DFT results

Cd2TeSe (P-4m2) was studied in HSE06, where its ΔEf equals -0.66 eV atom⁻¹. HfGeTe (P4/nmm) was studied in PBEsol, where its net magnetic moment μ equals 0.00 μB per atom. Ba3FeMo2O12 (C2/c) was studied in r2SCAN, where its mean atomic volume equals 16.4 Å³ per atom. The (010) surface plane of Zr3Ti2Si3 (Pnma) was studied in r2SCAN, where its surface energy γ equals 1.91 J/m^2. Within HSE06, TiVO3 (R3c) is found to have a mean atomic volume of 10.3 Å³ per atom. Within r²SCAN+rVV10, Tl3Nb2Se4 (R-3m) is found to have a ΔEf of -0.73 eV atom⁻¹. Within r²SCAN+U ΔSCF, scaled to measurement, Cs2NaGdHF5 (I4mm) is found to have an estimated E_abs (Ce³⁺, lowest 4f→5d) of 3.42 eV. Within r2SCAN, YTa3O9 (Pmc2_1) is found to have a self-trapping energy EST of a hole of 1.04 eV and an ε_STH − ε_VBM of 2.30 eV. Within r2SCAN, BaSe3 (P-421m) is found to have a modulus of rigidity (G) of 20 GPa and a Young modulus of 51 GPa. MnNb35N18 (Cm) was studied in r2SCAN, where its density ρ equals 8.15 g/cm³, its formation energy ΔEcp relative to the most competing phases equals 16 meV per atom, its E_coh equals 6.85 eV atom⁻¹ and its density of states at the Fermi level equals 0.37 per eV per atom. KMn8O16 (P1) was studied in r²SCAN+U, where its density ρ equals 4.42 g/cm³. Measurements on KMn8O16 (cryptomelane) find a density of 4.3 g/cm³. Within r2SCAN, the (100) surface plane of Y2Ir2Zn (Immm) (remark: on (100), C next to Y, H to Ir) is found to have an EFS(CH4 dissociation, adjacent fragments, r²SCAN) of -0.47 eV. Within r2SCAN, the (101) surface plane of BaMg4Ga (Pmma) is found to have a surface energy γ of 0.69 J/m^2. Interstitial H in La6Mg23 (Fm-3m) was studied in r2SCAN, where its change in the cell's net magnetic moment due to a single hydrogen interstitial equals 0.49 μ_B. Within r²SCAN+rVV10, ThNF (R-3m) is found to have a density ρ of 9.47 g/cm³, a formation energy ΔEcp relative to the most competing phases of 28 meV per atom and an E_coh of 7.16 eV atom⁻¹. Within r2SCAN, MgAlBO4 (Pnma) is found to have a net magnetic moment μ of 0.00 μB per atom. NaNiAsO4 (R-3) was studied in r²SCAN+U, where its ΔEf equals -1.64 eV atom⁻¹. Within an optimally tuned hybrid (PBE-based), CaTa2O4 (Pmm2) is found to have a tuned short-range Fock exchange fraction α of 12.6 % and a WF spread Ω for the orbital used to tune the hybrid of 5.34 Å². BaB4N5H (Pnma) was studied in PBEsol, where its calculated direct gap Eg^dir equals 2.72 eV. Within HSE06, V2O3(SO4)2 (P2_1/c) is found to have a calculated direct gap Eg^dir of 3.82 eV. Within r2SCAN, Mo3Sn (P4/nmm) is found to have a net magnetic moment μ of 0.00 μB per atom. Within r2SCAN, As2O3 (P1) is found to have a density ρ of 3.89 g/cm³ and an E_coh of 4.11 eV atom⁻¹. As measured, As2O3 (arsenolite, Fd-3m) has a density of 3.87 g/cm³ (298 K, X-ray density). As measured, As2O3 (phase not stated) has a cohesive energy of 4.16 eV per atom (heats of formation). Ca4Ag4BAs3S12 (R3) was studied in r2SCAN, where its net magnetic moment μ equals 0.00 μB per atom. LuY9Co8Al6 (Pm) was studied in r2SCAN, where its formation energy ΔEcp relative to the most competing phases equals 74 meV per atom, its E_coh equals 4.45 eV atom⁻¹ and its density of states at the Fermi level equals 0.57 per eV per atom. Within HSE06, SmWN3 (Pna21) (remark: 4f levels left out) is found to have a calculated energy band gap of 2.02 eV. CsCuTeS7 (P21) was studied in r²SCAN+rVV10, where its Wulff-shape surface energy Σγ_hkl A_hkl/ΣA_hkl equals 0.16 J/m^2 and its equilibrium morphology flatness equals 1.1. Within r2SCAN, antiperovskite Ni3CdN is found to have a mean atomic volume of 11.1 Å³ per atom. In experiments on it, the volume is 11.40 Å³/atom (diffraction). Within r2SCAN, the (10-13) surface plane of SrLaCu4 (P6/mmm) is found to have a work function Φ of 2.91 eV. Within r2SCAN, NbNi6Al (P4/mmm) is found to have a density ρ of 8.54 g/cm³, a formation energy ΔEcp relative to the most competing phases of -8 meV per atom, an E_coh of 5.12 eV atom⁻¹ and a density of states at the Fermi level of 0.15 per eV per atom. (VO)2P2O7 (Pbcn) was studied in r2SCAN, where its ΔEf equals -2.48 eV atom⁻¹. Ni3Ge5Si (P3m1) was studied in r2SCAN, where its modulus of rigidity (G) equals 40 GPa and its Young modulus equals 108 GPa. Within r2SCAN, Ta3Ge2C2 (R-3m) is found to have a net magnetic moment μ of 0.00 μB per atom.